Computed values

r2SCAN+rVV10 predicts that triclinic Y₃CuO₆ (#2) has a calculated electronic band gap of 1.15 eV.
DFT-HSE06 gives rhombohedral Hg₃ZrTe₂Br₆ (#166) a calculated electronic band gap of 3.26 eV.
DFT-r2SCAN predicts that rhombohedral Hf₂Zr₂CN₃ (#166) has a width of the photon-energy range with indefinite permittivity of 0.00 eV, a CIELAB chroma C*_ab of 54, a lightness in CIE L*a*b* colour space of 89, a CIELAB a* of -2, a color coordinate b* of 54 and a plasma energy (minimum over polarisation directions) of 6.63 eV.
r2SCAN+rVV10 predicts that monoclinic bismuth monochloride (BiCl) (#12) has a magnetic moment per atom of 0.00 Bohr magnetons per atom.
DFT-r2SCAN predicts that triclinic Th₄(B₁₂O₂₀)(PO₄)₄ (#2) has an ion-clamped dielectric constant of 2.59, a lowest zone-centre optical mode frequency of 18 1/cm and a highest Γ-point phonon frequency including LO–TO splitting of 1595 1/cm.
r2SCAN+rVV10 gives CaInSeBr3 (P3m1) an energy separation to the next band at the valence band maximum of 0.00 eV, a minimum CB to CB+1 separation ΔE_min around the CBM of 2.89 eV, a minimum energy spacing between the highest and second-highest valence bands near the band edge of 0.00 eV and a mean in-plane effective mass of electrons m_e* of 0.21 m₀.
DFT-r2SCAN gives monoclinic lithium aluminum sulfate (LiAl(SO₄)₂) (#12) a calculated electronic band gap of 6.70 eV.
PBE against the same mixture gives SrIn3Ge (I4mm) (compare: mixture) a formation energy from competing phases (GGA-PBE) of 50 meV atom⁻¹.
DFT-r2SCAN gives hexagonal KRhO₂ (#194) a theoretical density of 5.75 g/cm^3, a ΔE vs. competing phases of -52 meV atom⁻¹ and an E_coh of 4.27 eV/atom.
DFT-HSE06 gives kesterite copper cadmium germanium sulfide a calculated electronic band gap of 1.62 eV. In experiments on Cu2CdGeS4 (orthorhombic wurtzite-like, Pmn21), the band gap is 2.05 eV (quoted from earlier experiment).
DFT-r2SCAN predicts that ThRu2Ge2 (I4/mmm) has an electron-phonon resistivity at 300 K of 22.6 micro-ohm cm.
DFT-HSE06 gives elpasolite Cs₂NaBiF₆ a formation energy of -2.71 eV/atom.
DFT-PBEsol predicts that tetragonal NaInSnTe₄ (#82) has a theoretical density of 4.81 g/cm^3.
DFT-r2SCAN gives PbI2 (P-62m) an ion-clamped dielectric constant of 8.43. Experimentally, PbI2 (2H, P-3m1) has an electronic permittivity of 5.9 (along c).
optB86b-vdW gives rhombohedral Hf₂Zr₂B₂Cl₃ (#160) a magnetic moment per atom of 0.00 Bohr magnetons per atom.
DFT-r2SCAN predicts that hexagonal MnPdSi (#189) has an average volume per atom of 14.3 Å³ per atom.